* TiCu, (11-20) film, about 8 Å thick, with Al for the outermost Ti: PBE workfunction 4.34 eV
* W (Im-3m), (111) surface, 6.4 Å film: r2SCAN workfunction 4.09 eV; vs experimental value: work function = 4.41 eV (bcc, (111) face)
* TiHfCSi (Pmn2$_{1}$, no. 31), (100) slab, 4.6 Å film: PBE workfunction 3.44 eV
* ε-FeSi-type NiSi, (001) slab, 8.9 Å film: PBEsol workfunction 4.79 eV; vs experimental value: NiSi (Pnma): work function = 4.7 eV
* Pd, (111) slab, 13.4 Å film: WC workfunction 5.37 eV; vs experimental value: work function = 5.55 eV ((111) face)
* FePTe$_{3}$ (C2/m, no. 12), two-dimensional crystal, 1 layer: RPBE workfunction 4.57 eV
* hafnium tungsten telluride HfWTe$_{8}$ (P422, no. 89), (100) slab, 6.6 Å film: RPBE workfunction 4.44 eV
* Fe (Fm-3m), (001) surface, 5.1 Å film: r2SCAN (remark: doubtful) workfunction 5.05 eV; vs experimental value: Fe (Im-3m): work function = 4.4 eV ((001) face, approximate value)
* Ni$_{2}$Ti$_{2}$GeSi (Pmn2$_{1}$, no. 31), (100) slab, 5.5 Å film: LDA workfunction 4.78 eV
* rhombohedral Sb, (0001) slab, 14.7 Å film: PBEsol workfunction 4.26 eV; vs experimental value: Sb (R-3m): work function = 4.55 eV (polycrystal, preferred literature value)
* CoFe (Pm-3m), (110) surface, 15.6 Å film: LDA workfunction 5.24 eV
* Ni-Cu compound NiCu$_{5}$ (P4/mmm, no. 123), (110) slab, 5.3 Å film: PBE workfunction 4.75 eV
* CoIrGeSi (P2$_{1}$, no. 4), (100) slab, 18.4 Å film: LDA workfunction 4.84 eV
* barium nitride Ba$_{2}$N (R$\bar{3}$m, no. 166), (10$\bar{1}$1) slab, 6.7 Å film: r2SCAN+D3(BJ) workfunction 2.18 eV
* SnCuO2 (P4/nmm), (100) surface, 3.8 Å film: revPBE+D3(BJ) workfunction 4.34 eV
* Mo2C (Pbcn), (010) surface, 9.1 Å film: PBEsol workfunction 3.89 eV; vs experimental value: Mo2C (phase not stated): work function = 4.74 eV